Calculated properties

Crystal, Space group, System, Method, Remark, Result, observed
bare RuAl (110) substrate, -, "C atom (bonded to 3 H and C; 3.3 Å above the adsorbate-free surface's top heavy atom; one of 3 alike) of intact adsorbed Si(OEt)4, θ = 1.00 nm⁻²", PBEsol ΔSCF on r2SCAN+rVV10 geometries, "not checked against measurements; at best metastable, as a reacted form is lower", "core-level C 1s binding-energy shift (relative to C bonded to 3 H and C in gaseous Si(OEt)4, after adding the adsorbate-free surface's work function) -0.91 eV", -
V_O in an W(110)/a-SiO₂/W(110) stack with 1.8 extra O atoms per nm², -, "distance to the outermost electrode plane 6.0 Å, interface 2, in am-SiO₂, coordination 2 Si, sheet density 8.8×10¹³ cm⁻²", LAK, one site in one model, charge state at the electrode's Fermi level 0.00 e; number of Bader electrons that the electrode gains from the defect 0.04, -
reaction Ir(EtCp)(cod)* → Ir(cod)* + (EtCp)* on Ir(111) precovered with 5.0 O per nm², -, "1.61 nm² cell, cod: 1,5-cyclooctadiene", rev-vdW-DF2, the saddle is mainly another motion than the bond's breaking, Ir-C distance in the transition state (breaking bond) 2.16 Å; magnitude of the transition state's imaginary frequency (rigid slab) 41 cm-1; net Bader charge on the adsorbate in the transition state 0.55 e; zero-point correction to the forward barrier -0.08 eV, -
"CH₃CH₂CH₂CH₃* on Si-terminated TiSi₂(021) (C49 phase, cell with a < c < b)", -, -, rev-vdW-DF2, -, C-C bond length within the adsorbate 1.53 Å, -
formation of MoOCl₄* and NH* from MoO(NH)Cl₄* on the Mo/N-terminated (001) facet of β-phase Mo₂N, -, -, rev-vdW-DF2, -, Mo-N distance in the transition state (breaking bond) 2.77 Å; magnitude of the transition state's imaginary frequency (rigid slab) 19 cm-1; net Bader charge on the adsorbate in the transition state -2.73 e; zero-point correction to the forward barrier -0.03 eV, -
"initially bare amorphous InGaZnO4, after replacing 0.9 O per nm² by S", -, "reaction O(surface) + H2S(g) → S(surface) + H2O(g), 1.16 nm² cell", RPBE//r2SCAN+rVV10, not checked against measurements; one patch of a glass that a learned potential made, mean reaction energy (from zero up to this coverage) -1.37 eV, -
Ce-doped tetragonal Hf₀.₅Zr₀.₅O₂ (P42/nmc) with 6.25% of the cation sites substituted, -, "epitaxially strained to the (111) plane of the polar phase at +2% biaxial strain, in its own lowest-energy orientation, single Hf₁₅Zr₁₅Ce₂O₆₄ SQS", r²SCAN, "the same calculation in r2SCAN+rVV10 missed its lab check; the tetragonal cell is distorted, and is tetragonal only on average", energy relative to the polar Pca21 film 20.3 meV per formula unit, -
ZrCl₄ on a Si(100)-(2×1) slab whose dimer atoms each carry one F, -, 0.85 intact molecules per nm², r2SCAN+rVV10, "at best metastable, as a reacted form is lower in r2SCAN+rVV10", deformation energy of the surface 0.12 eV; deformation energy of the adsorbate 0.09 eV; interaction energy of the deformed adsorbate and surface -0.89 eV; nonlocal dispersion term of the adsorption energy -0.47 eV; zero-point energy change on adsorption 0.02 eV; highest harmonic wavenumber of the adsorbate 419 cm-1, -
MgAg2Cd, Fm-3m, -, GGA-PBEsol, -, lattice constant a 6.5833 Å, a = 6.639 Å (diffraction)
a-Al₂O₃ (7.2 OH/nm²), -, "trimethoxy(phenyl)silane adsorbed, surface cell area 2.22 nm²", rev-vdW-DF2//r2SCAN+rVV10, not checked against measurements; one patch of a glass that a learned potential made; the slab has a lower form, molecular adsorption energy (negative if bound) -1.48 eV, -
adsorbate-free GaAs(001)-β2(2×4), -, "reaction CBr4(g) → CBr3* + Br* (dissociative adsorption; CBr3 goes to the As atom and Br to the Ga atom) at a threefold atom at the trench's edge and the dimer atom that it bears (bare Ga and bare As), 2.55 nm² supercell", RPBE//r2SCAN+rVV10, not checked against measurements, adsorption energy before reaction (negative if bound) 0.07 eV; reaction energy (from the separated reactants to the product) -1.19 eV, -
[Ce(C₅H₇O₂)(H₂O)₆]2+ = [Ce(C₅H₇O₂)(OH)(H₂O)₅]+ + H+ (aqueous), -, "ligand, in any protonation state: acetylacetonate", r2SCAN-D4/SMD//B3LYP-D4 with 12 explicit outer waters, "the same calculation in ωB97M-V/SMD missed its lab check; the method's mean absolute error on like measurements is 2.6 log units; Ce's f orbital was held fixed, which can move it by several kJ/mol", pKa at 25 °C 6.5, -
HfAl₂O₅ glass, -, "reaction Al-O + HF → Al-F + H-O of one molecule with one Al-O bond, breaking one 1.85 Å bond, chosen for its low saddle-point energy, between an attacked Al with 5 O ligands and a leaving O linking 3 Al at 95° and 125° to the bond", rev-vdW-DF2 on r2SCAN+rVV10 geometries, the same calculation in r2SCAN+rVV10 missed its lab check on reaction energies; a learned potential made the glass; other bonds change too; the search is unsure in glasses with a metal; the molecule falls apart with no barrier; the attacked bond doesn't fully break, "reaction energy (from the free gas and the empty glass, negative if favourable) -0.58 eV", -
a-InGaZnO (In:Ga:Zn = 4:2:3), -, "In atom (bonded to 6 O; 3.87 Å from the defect) at an O vacancy holding one H (charge +1; as H on metal; the missing O was bonded to 3 In; nearest metals In at 2.1 Å, In at 2.2 Å, In at 2.4 Å, In at 3.1 Å and In at 3.2 Å)", HSE06 on r2SCAN geometries, "such values missed their lab check, which had only other elements; a learned potential made the glass", quadrupole coupling C_Q of ¹¹⁵In -303 MHz, -
reactant complex of the gas-phase abstraction Pt(MeCp)(CH3)3 + H → Pt(cyclo[C(CH2)CHCHCHCH])(CH3)3 + H2, -, doublet state, ωB97M-V//ωB97X-D3(BJ), not checked against measurements, enthalpy at 298 K relative to the separated reactants 1.0 kJ/mol, -
initially bare monoclinic ZrO₂ (1̄11) surface at a HCl coverage of 1.5 nm⁻², -, "removal of one surface atom as H2O(g), 1.33 nm² supercell", r2SCAN+rVV10, not checked against measurements; an upper bound, "removal energy (at the easiest site found, with any ligands taken from the surface) 2.55 eV", -
β-Si₃N₄(0001) with 6.0 NH₂/nm² and 6.0 NH/nm², -, "band of the Si-N stretch of NH bonded to Hf and Si (mixed with the motion of the slab's own bonds; one mode per cell) at the reacting site after the step N-H* + Hf(MeCp)2Me(OMe) → N-Hf(MeCp)2(OMe)* + CH4, 1.5 nm² surface cell", r2SCAN+rVV10, such values missed their lab check in r2SCAN+rVV10; the product may have lower forms, harmonic wavenumber 878 cm-1, -
amorphous indium-zinc oxide (2:1 In:Zn), -, "O atom (neighbours In at 2.12 Å (which has 5 O), In at 2.16 Å (6 O), In at 2.18 Å (5 O), In at 2.24 Å (5 O)), quenched sample no. 2, free of defects", LAK ΔSCF on r2SCAN geometries, not checked against measurements; a learned potential made the glass, core-level O 1s binding-energy shift (relative to its element's mean in the defect-free film) 0.24 eV, -
free-standing (0001) film of 6 cation layers cut from hexagonal (P-3m1) La2O3, -, "Miller indices referred to a 3.9 × 3.9 × 6.1 Å cell, clean surface", r2SCAN+rVV10, not checked against measurements, surface energy (mean of both faces) 0.97 J/m²; energy relative to the bulk hexagonal (P-3m1) phase 270.8 meV per cation; magnitude of the difference between its faces' vacuum levels 0.00 eV, -
an isolated pair of neutral F and Cl atoms, -, "lowest electronic state found, positive if the Cl end is positive", scalar-relativistic r2SCAN, -, dipole moment (1.4 Å apart) -0.14 D; dipole moment (1.5 Å apart) 0.30 D, -
gaseous Nb(NMe2)2⁻, -, "triplet, anion of: bis(dimethylamido)niobium", ωB97X-D3(BJ), -, Nb-N distance (center to ligand) 2.010 Å; N-Nb-N angle 141 degrees, -
amorphous gallium-zinc oxide (1:5 Ga:Zn), -, "Zn atom (bonded to 4 O; 3.45 Å from the defect) at interstitial H (charge +1; as a hydroxyl; nearest metals Zn at 2.4 Å, Zn at 2.6 Å, Zn at 2.6 Å, Zn at 2.6 Å and Zn at 2.7 Å)", LAK on r2SCAN geometries, such values missed their lab check; a learned potential made the glass, quadrupole coupling C_Q of ⁶⁷Zn 36.2 MHz, -
Rh (rhodium), "Fm3̄m, No. 225", "Rh-site In impurity at the edge dislocation (b = 1/2⟨110⟩), Burgers vector b = 1/2⟨110⟩, ξ = ⟨112⟩, glide on (111), linear defect density of 1 per 9.3 Å", GGA-PBEsol, -, distance from In to its nearest atom (in the bulk) 2.72 Å; Löwdin charge of In (in the bulk) -0.64 e, -
wurtzite aluminum nitride, "P6₃mc, No. 186", "Au-on-Al substitution, q = -2, defect density 1×10²⁰ cm⁻³, without phonon-carrier scattering, orientational average", PBEsol (partly with r2SCAN force constants) + T-matrix and Boltzmann transport, "the same calculation in r2SCAN missed its lab check on dopants that give free carriers; the defect's scattering is probably a little low; may not be converged in the phonon mesh; from a small supercell, whose images affect the defect strongly; rough, as an atom is too loosely held to be harmonic", lattice thermal conductivity at 300 K (free paths limited by boundaries to 20 nm) 25.9 W/(m K); lattice thermal conductivity at 300 K (free paths limited by boundaries to 100 nm) 52.0 W/(m K); lattice thermal conductivity at 300 K (free paths limited by boundaries to 1000 nm) 83.1 W/(m K), -
H₂O* + I* -> HI* + OH* on Ni/Si-terminated NiSi (111), -, -, r2SCAN+rVV10//rev-vdW-DF2, not checked against measurements, reaction energy (each species adsorbed separately) 0.63 eV, -
gaseous IrCp(OH2)⁻, -, "quartet, in loosely held pieces, anion of: aqua(cyclopentadienyl)iridium", ωB97X-D3(BJ), -, shortest Ir-C distance 2.256 Å; Ir-O distance 3.458 Å, -
reaction Ti(N(CH3)2)2Cl2* + Al(N(CH3)2)2* → Al(N(CH3)2)2Cl* + Ti(N(CH3)2)2Cl* on Al-terminated γ-TiAl(110), -, -, harmonic transition-state theory on RPBE//rev-vdW-DF2, "may include the slab's own magnetism; close to its periodic image, so may depend on the cell's size", "log10 of the backward rate constant in s⁻¹ (300 °C, per site at unit coverages) 4.5", -
zinc-blende indium phosphide, "F4̄3m, No. 216", "Sn-on-P substitution, charge -1, defect conc. 1E20 cm-3, w/o free-carrier scattering", r2SCAN + T-matrix and Boltzmann transport, this method missed its lab check on dopants that give free carriers; the defect's scattering is probably a little low, reduction of the lattice thermal conductivity at 300 K 61 %; added thermal resistivity at 300 K 24 m K/kW, -
protonic defect bonded to O at the (010) 180° domain wall of ferroelectric orthorhombic HfO₂ (space group Pca2₁), -, "Pbca-like wall, tetragonal distortion reversed, polar layers in registry, charge state +1, defect at (0.25, 0.25, 0.25) in the nonpolar parent cell, 4-fold coordinated O site, one defect per 53 Å² of wall area", PBEsol on r2SCAN+rVV10 geometries, "not checked against measurements; the proton changes its anion as the wall passes; uncorrected for its images' field, which can attract the wall", size of its energy difference between the two domains 0.001 eV, -
amorphous In-Ga-Zn oxide (In:Ga:Zn = 3:1:1), -, "Ga atom (bonded to 4 O; 2.93 Å from the defect) at interstitial H (charge -1; as H on metal; nearest metals In at 1.8 Å, In at 2.2 Å, Ga at 2.9 Å, In at 3.0 Å and Zn at 3.7 Å)", LAK on r2SCAN geometries, such values missed their lab check; a learned potential made the glass; usually not the lowest form at this charge; includes a lasting rearrangement of the glass, quadrupole coupling C_Q of ⁷¹Ga -24.2 MHz, -
GaP (gallium phosphide), "F4̄3m, No. 216", "As_Ga at the (111) intrinsic stacking fault, net charge 0 e", PBEsol on rescaled r2SCAN geometries (VASP), not checked against measurements, "segregation energy (on the site nearest the fault plane, negative if bound) -0.195 eV", -
"Ru(0001), with a full layer of H in fcc hollows", -, "Si atom (in C6H19N2Si, which has no bond to the surface; bonded to 2 N and 2 C) of reacted SiMe2(NMe2)2 (turned into C6H19N2Si (with H from the slab, with no bond to the surface)), coverage 0.99 per nm²", r2SCAN on r2SCAN+rVV10 geometries, "other products may be lower; the hole is probably overscreened in this small cell; a charge-transfer final state, so the main line may lie higher", "Bader charge of Si (with the core hole, counting its charge) 2.30 e; adsorbate's gain of Bader electrons with the core hole (which overstates the charge transfer) 0.54", -